Calculated properties

compound; symmetry; case; functional; remark; result; lab value
Li₃NbO₄; P2/c; -; DD-r2SCANH; -; "calculated largest gap near E_F 6.833 eV; calculated energy of the lowest unoccupied state relative to the highest occupied state 6.833 eV"; -
Bi₄Ge₃O₁₂; I-43d; magnesium atom occupying a germanium lattice site (MgGe), 1-in-6 replacement; DD-r2SCANH; -; "calculated largest gap near E_F 4.158 eV; calculated energy of the lowest unoccupied state relative to the highest occupied state 1.140 eV; total magnetic moment per cell 2 μ_B; highest spin magnetic moment among all atomic sites 0.178 μ_B"; undoped Bi4Ge3O12 (eulytite, I-43d): band gap = 4.1 eV (298 K, approximate value)
Tl3OAt; P63/mmc; neutral H interstitial, 30-atom cell; HSE06; -; "calculated largest gap near E_F 0.995 eV; calculated energy of the lowest unoccupied state relative to the highest occupied state 0.995 eV; total magnetic moment per cell 1 μ_B; highest spin magnetic moment among all atomic sites 0.559 μ_B"; -
MgTiSiO₅; P1; -; HSE06; -; "calculated largest gap near E_F 4.544 eV; calculated energy of the lowest unoccupied state relative to the highest occupied state 4.544 eV"; -
HfSe₃; P2₁/m; palladium atom occupying a selenium lattice site (PdSe) (site 3 of 3), 1-in-24 replacement; DD-PBE0; -; "calculated largest gap near E_F 0.790 eV; calculated energy of the lowest unoccupied state relative to the highest occupied state 0.790 eV"; undoped HfSe3 (ZrSe3 type, P21/m): optical gap = 1.02 eV (diffuse reflectance spectroscopy)
CaAgF3; R3c; neutral Ca vacancy, 30-atom cell; HSE06; doubtful: the run may have ended in a false, metastable or unconverged electronic or spin state; "calculated largest gap near E_F 3.371 eV; calculated energy of the lowest unoccupied state relative to the highest occupied state 0.470 eV"; -
InGa3P2As2; P3m1; neutral Ga vacancy (next to 3 As and 1 P), 32-atom cell; HSE06; doubtful: a hybrid seldom loses a moment, so this one has probably kept a false state from its start; "calculated largest gap near E_F 0.951 eV; calculated energy of the lowest unoccupied state relative to the highest occupied state 0.000 eV; total magnetic moment per cell 0.000 μ_B; highest spin magnetic moment among all atomic sites 0.000 μ_B"; -
SrLa₂RuO₆; R-3; -; r2SCAN; doubtful; calculated largest gap near E_F 1.476 eV; -
Cd2Hg2S3Te; Pm; neutral Cd-on-Hg antisite (next to 3 S and 1 Te), 32-atom cell; HSE06; -; "calculated largest gap near E_F 0.550 eV; calculated energy of the lowest unoccupied state relative to the highest occupied state 0.550 eV"; -
Na₆Ca₃Ge₃Se₂Br₁₆; P1; intermediate pair; r2SCAN; -; "calculated largest gap near E_F 1.795 eV; calculated energy of the lowest unoccupied state relative to the highest occupied state 1.795 eV"; -
Hg3Zn2Te5; Cm; neutral Zn vacancy (site 1 of 2), 30-atom cell; r2SCAN; -; "calculated largest gap near E_F 0.281 eV; calculated energy of the lowest unoccupied state relative to the highest occupied state 0.000 eV"; -
thortveitite (Sc₂Si₂O₇); -; germanium atom occupying a scandium lattice site (GeSc), 1-in-6 replacement; DD-RSH-CAM; -; "calculated largest gap near E_F 3.202 eV; calculated energy of the lowest unoccupied state relative to the highest occupied state 2.978 eV; total magnetic moment per cell 1 μ_B; highest spin magnetic moment among all atomic sites 0.417 μ_B"; -
WMoS2Se2; -; sheet; vdW-DF2; -; "calculated largest gap near E_F 1.253 eV; calculated energy of the lowest unoccupied state relative to the highest occupied state 1.253 eV"; -
WMoSSe₂Te; P3m1; -; B1WC; -; "calculated largest gap near E_F 0.346 eV; calculated energy of the lowest unoccupied state relative to the highest occupied state 0.346 eV"; -
Mg₇ZnO₈; Cm; neutral oxygen self-interstitial (Oᵢ), 32 atoms/cell; HSE06; -; "calculated largest gap near E_F 4.495 eV; calculated energy of the lowest unoccupied state relative to the highest occupied state 4.495 eV"; -
Li₂SO₄; Cmcm; nitrogen atom occupying an oxygen lattice site (NO) (2-fold site), 1-in-24 replacement; HISS; -; "calculated largest gap near E_F 4.626 eV; calculated energy of the lowest unoccupied state relative to the highest occupied state 4.018 eV; total magnetic moment per cell 1 μ_B; highest spin magnetic moment among all atomic sites 0.558 μ_B"; -
perovskite CsCdF₃; -; -; DD-RSH-CAM; -; "calculated largest gap near E_F 8.581 eV; calculated energy of the lowest unoccupied state relative to the highest occupied state 8.581 eV"; -
In3Ga5P2As6; P1; Pb substituting for Ga (site 1 of 5), 1 in 10; TASK; -; "calculated largest gap near E_F 0.304 eV; calculated energy of the lowest unoccupied state relative to the highest occupied state 0.000 eV"; -
AuAgS₄; P2/c; neutral silver monovacancy (VAg), 24 atoms/cell; HSE06; -; "calculated largest gap near E_F 0.972 eV; calculated energy of the lowest unoccupied state relative to the highest occupied state 0.000 eV"; -
TiSiC₂; P-4m2; neutral carbon monovacancy (VC) (next to 2 Si and 2 Ti), 32 atoms/cell; HSE06; doubtful; "calculated largest gap near E_F 0.504 eV; total magnetic moment per cell 0.000 μ_B"; -
H₃SBr; R3m; neutral hydrogen monovacancy (VH), 35 atoms/cell; DSH; -; "calculated largest gap near E_F 3.563 eV; calculated energy of the lowest unoccupied state relative to the highest occupied state 3.108 eV; total magnetic moment per cell 1 μ_B; highest spin magnetic moment among all atomic sites 0.322 μ_B"; -
Mg₃ZnSn₂O₈; Imm2; neutral tin monovacancy (VSn), 28 atoms/cell; LC-ωPBE; doubtful: the run may have ended in a false, metastable or unconverged electronic or spin state; "calculated largest gap near E_F 1.280 eV; calculated energy of the lowest unoccupied state relative to the highest occupied state 0.000 eV"; -
BaMoO4; C2/c; Ge substituting for Mo, 1 in 4; HSE06; -; "calculated largest gap near E_F 3.259 eV; calculated energy of the lowest unoccupied state relative to the highest occupied state 1.833 eV; total magnetic moment per cell 2 μ_B; highest spin magnetic moment among all atomic sites 0.635 μ_B"; undoped BaMoO4 (I41/a): band gap = 4.43 eV (Urbach fit of absorption edge)
ScAl₅N₆; P31m; neutral interstitial oxygen atom (Oᵢ), 36 atoms/cell; CAM-B3LYP; -; "calculated largest gap near E_F 7.880 eV; calculated energy of the lowest unoccupied state relative to the highest occupied state 7.880 eV"; -